Simulation summary

Task: estimate the GFN1-xTB (tight binding) result for InGa₂PAs₂ (P3m1) ([112̄0] axis strained uniaxially by +3%) (remark: without LO-TO splitting).
Answer: top optical phonon 331 cm⁻¹

Task: estimate the rev-vdW-DF2 result for MnGeO₂ (C2/m).
Answer: volume 12 Å³ per atom

Q: What does GGA-PBEsol give for delafossite PdCoO2 (R-3m)?
A: The calculated band gap is 0.0 eV.
When PdCoO2 (R-3m) is measured, the band gap is 0 eV (a metal, no gap).

Task: estimate the GGA-PBE result for HgCdC₂O₆ (R3̄) ((0001)-plane biaxial strain: +4.5%, cell clamped out of plane).
Answer: calculated smallest direct gap 1.749 eV

Task: estimate the GW (G₀W₀@PBE) result for wurtzite magnesium oxide (P6₃mc).
Answer: calculated smallest direct gap 5.679 eV
In experiments on MgO (rock-salt, Fm-3m), the band gap is 8.0 eV (approximate value).

Task: estimate the revTPSS result for TiZrN2 (P-6m2) (+2% biaxial strain in the (10-10) plane).
Answer: density of states within about 0.2 eV of the Fermi level 0.291 states/eV per atom and mean Fermi velocity 5.209 10⁵ m/s

Q: What does GGA-PBEsol give for CsLaZr₂O₆ (Amm2) ([010] axis strained uniaxially by -1%)?
A: The calculated band gap is 3.0 eV.

Task: estimate the GGA-PBEsol result for Ba₂SrTi₃O₉ (Cm) ((001)-plane biaxial strain: +2.25%, cell clamped out of plane).
Answer: energy relative to the unstrained cell 8.704 meV/atom and mean in-plane stress, positive in tension 4.982 GPa

Q: What does PET-OMat-S (machine-learned potential) give for ordered PbSi₀.₅Ge₁.₅ (P3m1) (remark: without LO-TO splitting)?
A: The top optical phonon is 298 cm⁻¹.

Task: estimate the rigid-ion Morse (force field) result for SnGeSi2O8 (Cmm2) (-3% uniaxial strain along [100], other dimensions held).
Answer: energy relative to the unstrained cell 14.08 meV/atom and uniaxial stress, positive in tension -16.65 GPa

Task: estimate the GGA-PBE result for Fe4Co3Pt (Cmmm) (-2% uniaxial strain along [010]).
Answer: density of states within about 0.2 eV of the Fermi level 0.982 states/eV per atom, spin polarisation near the Fermi level -69.62 %, largest spin moment on one atom 2.815 μB, energy relative to the unstrained cell 1.021 meV/atom and uniaxial stress, positive in tension -1.560 GPa

Task: estimate the GGA-PBE result for TiTa (Cmmm) ([100] axis strained uniaxially by -2.4%).
Answer: density of states within about 0.2 eV of the Fermi level 1.772 states/eV per atom, mean Fermi velocity 3.519 10⁵ m/s, energy relative to the unstrained cell 2.072 meV/atom and uniaxial stress, positive in tension -1.681 GPa

Q: What does GFN1-xTB (tight binding) give for rock-salt TiC (Fm-3m)?
A: The longitudinal speed of sound in a polycrystal is 9.515 km/s, the transverse speed of sound in a polycrystal is 5.254 km/s and the elastic Debye temperature is 814.5 K.
Experimentally, it has a longitudinal speed of sound of 10.12 km/s (ceramic, ultrasonic pulse-echo), a transverse speed of sound of 6.1 km/s (ceramic, 96% dense, pulse-echo ultrasonic) and a Debye temperature of 845 K (calorimetric, per gram-atom of alloy, low-temperature heat capacity).

Q: What does MACE-MPA-0 (machine-learned potential) give for PbZrO3 (Amm2)?
A: The lowest optical phonon at the zone centre (negative if imaginary) is -70.30 cm⁻¹.

Q: What does GFN1-xTB (tight binding) give for PbSi₄C₃Ge₂ (R3m) (at 6 GPa)?
A: The density of states within about 0.2 eV of the Fermi level is 0.158 states/eV per atom.

Q: What does r²SCAN give for KFeCl4 (P21/c) (spins ferromagnetic)?
A: The calculated band gap is 2.1 eV.